* SrCaAgMg (P-1), 2 + 2 superlattice: DFT-r2SCAN DOS within ~0.4 eV of E_F 0.718 states/eV per atom
* Ba₂AgIrS₄ (Amm2), 2/2 SL: r²SCAN+rVV10 heat of formation -1.30 eV atom⁻¹
* K₂Rh₂SeS₃ (Cm): DFT (LDA) (remark: doubtful: it includes the strain energy of another functional's geometry) heat of formation -0.96 eV atom⁻¹
* Sr₄Hg₃Ga (Pmm2): HSE03 cell volume per atom 33.7 Å³/atom
* BaSrIr₂ (Pmc2₁): DFT (LDA) DOS within ~0.4 eV of E_F 0.552 states/eV per atom
* Cr₃Si (Pm-3n): mBEEF DOS within ~0.4 eV of E_F 0.636 states/eV per atom
* NbMoNi6 (P-6m2), 1 + 1 superlattice: DFT-PBEsol heat of formation -0.19 eV atom⁻¹
* NbWGa (I4mm): PET-OMat-S (machine-learned potential) c44 90.01 GPa, frequency of the highest optical mode at Γ in the computed cell 239.2 cm-1, ν_H 0.291, polycrystalline P-wave velocity 5.163 km s⁻¹, S-wave velocity of the polycrystalline material 2.802 km s⁻¹, θ_D from elastic constants 364.7 K
* Ti₂Pd₂SiGe (Pmc2₁), 4/4 SL: PET-OMat-S (machine-learned potential) isotropic shear modulus μ (Hill approximation) 69.84 GPa, VRH Young's modulus 182.3 GPa, ν_H 0.305, polycrystalline P-wave velocity 5.812 km s⁻¹, S-wave velocity of the polycrystalline material 3.077 km s⁻¹, θ_D from elastic constants 412.0 K
* TiNb (Pmmn): HISS calculated band gap E_g 0.00 eV
* Cr₂Ru₅Rh₅ (Pmma), 2/2 SL: DFT-PBEsol cell volume per atom 13.1 Å³/atom
* Co₂NiCuAl₂In₂ (Pm), 2/2 SL: DFT-PBEsol magnetic moment per atom 0.00 μB/atom
* cubic inverse perovskite Ca₃SiO: SevenNet-0+D3(BJ) (machine-learned potential) cell volume per atom 20.2 Å³/atom [lab value: Ca3SiO (Pnma): volume = 20.98 Å³/atom (diffraction)]
* Pd2AuSn (Fm-3m): RPA@r²SCAN heat of formation -0.44 eV atom⁻¹
* NiGe2 (Pnnm): DFT-PBEsol cell volume per atom 15.1 Å³/atom
* AgCd₅ (P4/mmm): PET-OMat-S (machine-learned potential) cell volume per atom 21.5 Å³/atom